{"formula": "B20 CoSi", "sg": "P213, No. 198", "case": "substitutional Ga impurity at the Si site (Ga_Si), on 1 of 16 sublattice sites", "xc": "DFT (PBEsol)", "lattice parameter along the a axis [Å]": 4.399, "mean dopant–neighbour distance over the 13 closest atoms [Å]": 2.553, "ΔV/V (per-atom volumes) [%]": 0.844}
{"formula": "A15 Nb3Pb", "sg": "Pm-3n, No. 223", "case": "substitutional Al impurity at the Pb site (Al_Pb), on 1 of 8 sublattice sites", "xc": "DFT (r2SCAN)", "lattice parameter along the a axis [Å]": 5.332, "mean dopant–neighbour distance over the 12 closest atoms [Å]": 2.880, "ΔV/V (per-atom volumes) [%]": -1.023}
{"formula": "RbNa2BO3", "sg": "Pmmn", "experiment": "a = 5.68 Å (single crystal, four-circle single-crystal diffraction, on the paper's own axes)", "xc": "DFT (r2SCAN)", "lattice parameter along the a axis [Å]": 5.668, "b-axis lattice constant [Å]": 6.077, "c-axis lattice parameter [Å]": 5.516}
{"formula": "CoAl3", "sg": "Pm-3m, No. 221", "xc": "DFT (PBEsol)", "lattice parameter along the a axis [Å]": 3.762}
{"formula": "PdZnAl4", "sg": "I422, No. 97", "case": "substitutional Cd impurity at the Zn site (Cd_Zn), on 1 of 4 sublattice sites", "xc": "DFT (PBE)", "lattice parameter along the a axis [Å]": 6.244, "c-axis lattice parameter [Å]": 5.134, "mean dopant–neighbour distance over the 10 closest atoms [Å]": 2.753, "ΔV/V (per-atom volumes) [%]": 2.462}
{"formula": "TiNbO4", "case": "(010) thin film, ~10 Å thick ({110} of the parent tetragonal lattice)", "xc": "DFT-LDA", "lattice parameter along the a axis [Å]": 2.934, "b-axis lattice constant [Å]": 6.568, "avg. NN distance r_NN [Å]": 1.914, "thickness excluding van der Waals radii [Å]": 9.245}
{"formula": "corundum-type In2O3", "sg": "R-3c, No. 167", "case": "substitutional Sn impurity at the In site (Sn_In), on 1 of 12 sublattice sites", "xc": "DFT (PBEsol)", "lattice parameter along the a axis [Å]": 5.536, "c-axis lattice parameter [Å]": 14.57, "mean dopant–neighbour distance over the 6 closest atoms [Å]": 2.131, "ΔV/V (per-atom volumes) [%]": 0.799}
{"formula": "GaAlNP", "sg": "Pm", "case": "C substituting for N (next to 3 Al and 1 Ga), 1 in 8", "xc": "DFT (PBEsol)", "lattice parameter along the a axis [Å]": 5.889, "b-axis lattice constant [Å]": 3.453, "c-axis lattice parameter [Å]": 5.978, "mean dopant–neighbour distance over the 4 closest atoms [Å]": 2.010, "ΔV/V (per-atom volumes) [%]": -0.270}
{"formula": "NbWTe4", "sg": "Pmn21, No. 31", "xc": "DFT (PBEsol)", "lattice parameter along the a axis [Å]": 3.491, "b-axis lattice constant [Å]": 6.463, "c-axis lattice parameter [Å]": 13.29, "crystal density [g cm⁻³]": 8.719, "avg. NN distance r_NN [Å]": 2.744, "average distance from Nb to its 8 nearest neighbors [Å]": 2.823}
{"formula": "ordered Sn0.375Ge0.625", "sg": "P3m1, No. 156", "xc": "DFT (PBEsol)", "lattice parameter along the a axis [Å]": 4.245, "c-axis lattice parameter [Å]": 13.90}
{"formula": "PtPdGeSi", "sg": "Pm, No. 6", "xc": "DFT-LDA", "lattice parameter along the a axis [Å]": 5.650, "b-axis lattice constant [Å]": 3.544, "c-axis lattice parameter [Å]": 6.015}
{"formula": "BeZn3O4", "sg": "Cm, No. 8", "case": "substitutional Cu impurity at the Zn site (Cu_Zn) (site 2 of 3), x_Cu = 8.33%", "xc": "DFT (PBE)", "lattice parameter along the a axis [Å]": 11.60, "b-axis lattice constant [Å]": 3.109, "c-axis lattice parameter [Å]": 5.441, "mean dopant–neighbour distance over the 4 closest atoms [Å]": 1.989, "ΔV/V (per-atom volumes) [%]": -0.387}
{"formula": "Sn2Ge3Si3", "sg": "P3m1", "case": "Al substituting for Si (site 3 of 3), 8.33% Al", "xc": "DFT (r2SCAN)", "lattice parameter along the a axis [Å]": 4.100, "c-axis lattice parameter [Å]": 13.57, "mean dopant–neighbour distance over the 4 closest atoms [Å]": 2.544, "ΔV/V (per-atom volumes) [%]": 0.474}
{"formula": "In2PSb", "sg": "P3m1", "case": "Sn substituting for In (next to 3 P and 1 Sb), 1 in 18", "xc": "DFT (PBEsol)", "lattice parameter along the a axis [Å]": 4.393, "c-axis lattice parameter [Å]": 7.186, "mean dopant–neighbour distance over the 4 closest atoms [Å]": 2.711, "ΔV/V (per-atom volumes) [%]": 0.682}
{"formula": "ordered AlP0.5As0.5", "sg": "P3m1, No. 156", "case": "substitutional In impurity at the Al site (In_Al) (next to 3 As and 1 P), on 1 of 18 sublattice sites", "xc": "DFT (PBEsol)", "lattice parameter along the a axis [Å]": 3.952, "c-axis lattice parameter [Å]": 6.489, "mean dopant–neighbour distance over the 4 closest atoms [Å]": 2.559, "ΔV/V (per-atom volumes) [%]": 1.084}
{"formula": "Ga5AlP6", "sg": "Cm, No. 8", "xc": "DFT (PBEsol)", "lattice parameter along the a axis [Å]": 6.665, "b-axis lattice constant [Å]": 11.54, "c-axis lattice parameter [Å]": 6.665, "conventional-cell β [deg]": 109.5}
{"formula": "GaAlAsSb", "sg": "P3m1, No. 156", "case": "substitutional In impurity at the Al site (In_Al), on 1 of 9 sublattice sites", "xc": "DFT (PBE)", "lattice parameter along the a axis [Å]": 4.250, "c-axis lattice parameter [Å]": 6.988, "mean dopant–neighbour distance over the 4 closest atoms [Å]": 2.736, "ΔV/V (per-atom volumes) [%]": 1.104}
{"formula": "ordered CdS0.5Se0.5", "sg": "P4/mmm, No. 123", "case": "substitutional Cl impurity at the S site (Cl_S), on 1 of 8 sublattice sites", "xc": "DFT (PBEsol)", "lattice parameter along the a axis [Å]": 3.911, "c-axis lattice parameter [Å]": 5.546, "mean dopant–neighbour distance over the 6 closest atoms [Å]": 2.894, "ΔV/V (per-atom volumes) [%]": 1.087}
{"formula": "GeSi2N4", "sg": "Pm, No. 6", "case": "substitutional O impurity at the N site (O_N) (site 2 of 8), on 1 of 16 sublattice sites", "xc": "DFT (PBEsol)", "lattice parameter along the a axis [Å]": 7.728, "b-axis lattice constant [Å]": 2.977, "c-axis lattice parameter [Å]": 7.986, "mean dopant–neighbour distance over the 3 closest atoms [Å]": 1.875, "ΔV/V (per-atom volumes) [%]": 0.807}
{"formula": "δ′-NbN", "sg": "P63/mmc, No. 194", "experiment": "a = 2.968, c = 5.535 Å (δ', anti-NiAs type, nominal formula, NbNx); NbN (cubic, Fm-3m): density = 8.36 g/cm³ (theoretical density)", "xc": "DFT (PBE)", "lattice parameter along the a axis [Å]": 2.984, "c-axis lattice parameter [Å]": 5.567, "crystal density [g cm⁻³]": 8.273, "avg. NN distance r_NN [Å]": 2.215, "shortest interatomic distance [Å]": 2.215}
{"formula": "ordered Zr0.5Ti0.5Si2", "sg": "Amm2, No. 38", "case": "substitutional Ni impurity at the Si site (Ni_Si) (site 4 of 4), on 1 of 20 sublattice sites", "xc": "DFT (r2SCAN)", "lattice parameter along the a axis [Å]": 3.618, "b-axis lattice constant [Å]": 3.600, "c-axis lattice parameter [Å]": 14.13, "mean dopant–neighbour distance over the 10 closest atoms [Å]": 2.636, "ΔV/V (per-atom volumes) [%]": -0.942}
{"formula": "GaAlP2", "sg": "P3m1", "xc": "DFT (r2SCAN)", "lattice parameter along the a axis [Å]": 3.855, "c-axis lattice parameter [Å]": 6.349, "crystal density [g cm⁻³]": 3.224, "avg. NN distance r_NN [Å]": 2.364, "shortest interatomic distance [Å]": 2.363}
{"formula": "ordered Ge0.25Si0.75O2", "sg": "Pmmm, No. 47", "xc": "DFT (PBE)", "lattice parameter along the a axis [Å]": 2.742, "b-axis lattice constant [Å]": 6.057, "c-axis lattice parameter [Å]": 6.088, "crystal density [g cm⁻³]": 4.678, "avg. NN distance r_NN [Å]": 1.796, "average distance from Ge to its 6 nearest neighbors [Å]": 1.870}
{"formula": "Bi3TeSe2", "sg": "P-3m1, No. 164", "experiment": "a = 4.264, c = 23.25 Å (telluronevskite)", "xc": "PBE+D3(BJ)", "lattice parameter along the a axis [Å]": 4.293, "c-axis lattice parameter [Å]": 22.87}
{"formula": "Ag2CuAl", "sg": "Cm, No. 8", "xc": "DFT (r2SCAN)", "lattice parameter along the a axis [Å]": 9.526, "b-axis lattice constant [Å]": 2.964, "c-axis lattice parameter [Å]": 4.561, "crystal density [g cm⁻³]": 8.404, "avg. NN distance r_NN [Å]": 2.612, "conventional-cell β [deg]": 110.0}
{"formula": "NbS2", "sg": "P63/mmc, No. 194", "case": "substitutional Bi impurity at the Nb site (Bi_Nb), on 1 of 8 sublattice sites", "xc": "PBE+D3(BJ)", "lattice parameter along the a axis [Å]": 3.380, "c-axis lattice parameter [Å]": 11.49, "mean dopant–neighbour distance over the 6 closest atoms [Å]": 2.689, "ΔV/V (per-atom volumes) [%]": 4.774}
{"formula": "HfTiGeSi3", "sg": "C2, No. 5", "case": "substitutional Sb impurity at the Ge site (Sb_Ge), x_Sb = 16.7%", "xc": "DFT (r2SCAN)", "lattice parameter along the a axis [Å]": 4.985, "b-axis lattice constant [Å]": 8.574, "c-axis lattice parameter [Å]": 5.056, "mean dopant–neighbour distance over the 10 closest atoms [Å]": 2.835, "ΔV/V (per-atom volumes) [%]": 1.426}
{"formula": "Ni7Si4", "sg": "P-6m2, No. 187", "case": "substitutional Cu impurity at the Ni site (Cu_Ni) (next to 3 Si), on 1 of 21 sublattice sites", "xc": "DFT (PBEsol)", "lattice parameter along the a axis [Å]": 3.829, "c-axis lattice parameter [Å]": 9.687, "mean dopant–neighbour distance over the 3 closest atoms [Å]": 2.253, "ΔV/V (per-atom volumes) [%]": 0.288}
{"formula": "In", "sg": "P63/mmc, No. 194", "experiment": "In (distorted ccp, I4/mmm): density = 7.31 g/cm³", "xc": "DFT (PBE)", "lattice parameter along the a axis [Å]": 3.383, "c-axis lattice parameter [Å]": 11.11, "crystal density [g cm⁻³]": 6.925, "avg. NN distance r_NN [Å]": 3.383, "shortest interatomic distance [Å]": 3.383}
{"formula": "GeSe", "case": "substitutional S impurity at the Se site (S_Se) in a sheet, on 1 of 18 sublattice sites", "xc": "DFT (PBE)", "lattice parameter along the a axis [Å]": 3.960, "b-axis lattice constant [Å]": 4.252, "thickness excluding van der Waals radii [Å]": 2.662, "mean dopant–neighbour distance over the 3 closest atoms [Å]": 2.482, "ΔA_atom/A_atom [%]": -0.267}
{"formula": "hexagonal WC", "sg": "P-6m2, No. 187", "case": "at a (0001) biaxial strain of +0.5%", "experiment": "unstrained WC (hexagonal, MoC type, P-6m2): a = 2.9, c = 2.831 Å", "xc": "DFT (PBE)", "lattice parameter along the a axis [Å]": 2.939, "c-axis lattice parameter [Å]": 2.842}
{"formula": "BaSrHfTaO6", "sg": "F-43m", "case": "Sb substituting for Ta, 1 in 4", "xc": "DFT (PBE)", "lattice parameter along the a axis [Å]": 8.313, "mean dopant–neighbour distance over the 6 closest atoms [Å]": 2.243, "ΔV/V (per-atom volumes) [%]": 2.014}